| Formula | Space group | System | measured | Theory | Remark | Result |
|---|---|---|---|---|---|---|
| AlPt₂Ti₂P | R3m | Co on the Pt site (CoPt) (next to 1 Al, 3 P and 4 Ti), 1 in 8 | - | PBE | doubtful: the moment doesn't fit the electron count, so bands are partly filled on this k-mesh | calculated widest gap near the Fermi level 0.552 eV; calculated gap between filled and empty levels 0.000 eV |
| magnesium oxide (MgO) | - | neutral interstitial H (Hᵢ), 32-atom cell | undoped MgO (Fm-3m): band gap = 7.8 eV | r2SCAN | - | calculated widest gap near the Fermi level 2.128 eV; calculated gap between filled and empty levels 1.913 eV |
| akimotoite (MgSiO3) | R-3 | neutral O vacancy, 40-atom cell | undoped MgSiO3 (enstatite, Pbca): band gap = 8.8 eV (300 K, normal-incidence specular reflectance) | r²SCAN0+D4 | - | calculated widest gap near the Fermi level 6.295 eV; calculated gap between filled and empty levels 6.295 eV |
| selenium (Se) | P3₁21 | substitutional S impurity (SSe), 1 in 27 | undoped Se (P3121): band gap = 1.79 eV | HSE06@PBE | - | calculated widest gap near the Fermi level 1.062 eV; calculated gap between filled and empty levels 1.062 eV |
| SiSn | F4̄3m | neutral Sn vacancy defect (VSn), 32-atom cell | - | HSE06 | - | calculated widest gap near the Fermi level 0.240 eV; calculated gap between filled and empty levels 0.000 eV |
| boron nitride (BN) | Fmm2 | O on the N site (ON), 1 in 12 | undoped BN (phase not stated): band gap = 6.4 eV (300 K, indirect) | GFN1-xTB (tight binding) | - | calculated widest gap near the Fermi level 3.707 eV; calculated gap between filled and empty levels 0.000 eV |
| hafnium titanate (HfTiO₄) | I4̄m2 | neutral antisite Hf on the Ti sublattice (HfTi), 30-atom cell | HfTiO4 (orthorhombic, Pbcn): optical gap = 3.42 eV (film, as deposited, indirect allowed transition, XPS Hf:Ti 0.48:0.52, optical absorption) | B3LYP | - | calculated widest gap near the Fermi level 4.332 eV; calculated gap between filled and empty levels 4.332 eV |
| Zn₆S₂Se₃Te | P3m1 | neutral Se vacancy defect (VSe) (site 1 of 3), 36-atom cell | - | HSE06@PBE | - | calculated widest gap near the Fermi level 1.149 eV; calculated gap between filled and empty levels 1.149 eV |
| ZrLi₈O₆ | R3̄ | N on the O site (NO), 16.7% N | - | PBE | - | calculated widest gap near the Fermi level 3.208 eV; calculated gap between filled and empty levels 0.559 eV |
| Hf₃GeO₈ | P4̄3m | - | - | HSE06@PBE | - | calculated widest gap near the Fermi level 6.217 eV; calculated gap between filled and empty levels 6.217 eV |
| NbTaY₂O₈ | C2 | neutral Nb interstitial (Nbᵢ), 24-atom cell | - | PBE0@PBE | - | calculated widest gap near the Fermi level 3.057 eV; calculated gap between filled and empty levels 1.878 eV; net spin moment of the cell 1 μB; largest spin moment on one atom 0.299 μB |
| rokühnite (H₄FeO₂Cl₂) | - | - | - | PBE | - | calculated widest gap near the Fermi level 0.806 eV; calculated gap between filled and empty levels 0.169 eV |
| rhombohedral indium oxide | - | Cd on the In site (CdIn), 25% Cd | undoped In2O3 (corundum (α), R-3c): optical gap = 3.7 eV | PBEsol+D3 | - | calculated widest gap near the Fermi level 0.907 eV; calculated gap between filled and empty levels 0.000 eV |
| thortveitite-type scandium disilicate | - | neutral Sc vacancy defect (VSc), 33-atom cell | - | HSE06 | - | calculated widest gap near the Fermi level 4.928 eV; calculated gap between filled and empty levels 0.653 eV; net spin moment of the cell 3 μB; largest spin moment on one atom 0.523 μB |
| potassium tetrabromoplatinate(II) (K₂PtBr₄) | P4/mmm | Se on the Br site (SeBr), under +2.4% of biaxial strain in the (001) plane (on the ordered crystal's own axes), 25% Se | - | MS2 | - | calculated widest gap near the Fermi level 1.022 eV; calculated gap between filled and empty levels 0.000 eV |
| ScIn3Al2N6 | P3m1 | neutral N vacancy (site 2 of 6), 36-atom cell | - | PBE | - | calculated widest gap near the Fermi level 0.868 eV; calculated gap between filled and empty levels 0.000 eV |
| ZnCdS₂ | R3m | neutral S vacancy defect (VS) (next to 4 Zn), 32-atom cell | - | PBE+D3(BJ) | - | calculated widest gap near the Fermi level 1.477 eV; calculated gap between filled and empty levels 1.477 eV |
| β-silicon nitride | P6₃/m | - | Si3N4 (amorphous): band gap = 5.0 eV (stoichiometric) | PBE0@PBE | - | calculated widest gap near the Fermi level 6.486 eV; calculated gap between filled and empty levels 6.486 eV |
| MgZnO2 | R-3m | Cu substituting for Zn, under +1% of biaxial strain in the (0001) plane ({111} on the underlying cubic axes), 1 in 7 | Mg0.5Zn0.5O (alloy): band gap = 4.5 eV (film) | PBE | - | calculated widest gap near the Fermi level 1.236 eV; calculated gap between filled and empty levels 0.000 eV |
| Sb₂Se₂Te | - | 2D form, under +1.5% of biaxial strain in its plane | - | HSEsol | - | calculated widest gap near the Fermi level 0.953 eV; calculated gap between filled and empty levels 0.953 eV |
| Ge2Sb2Se5 | - | neutral Sb-on-Ge antisite in a sheet, 36-atom cell | - | rev-vdW-DF2 | - | calculated widest gap near the Fermi level 0.656 eV; calculated gap between filled and empty levels 0.000 eV |
| Mn₃Ca₂O₈ | C2/m | Sb on the Mn site (SbMn) (site 2 of 2), 1 in 6 | - | HSE06 | - | calculated widest gap near the Fermi level 1.000 eV; calculated gap between filled and empty levels 0.627 eV; net spin moment of the cell 14 μB; largest spin moment on one atom 2.996 μB |
| CrNaSe₂ | R3̄m | Cd on the Na site (CdNa), 1 in 7 | - | r2SCAN | - | calculated widest gap near the Fermi level 0.688 eV; calculated gap between filled and empty levels 0.249 eV |
| AlY₃Sc₂N₆ | P2/m | - | - | HSE06 | - | calculated widest gap near the Fermi level 1.214 eV; calculated gap between filled and empty levels 1.214 eV |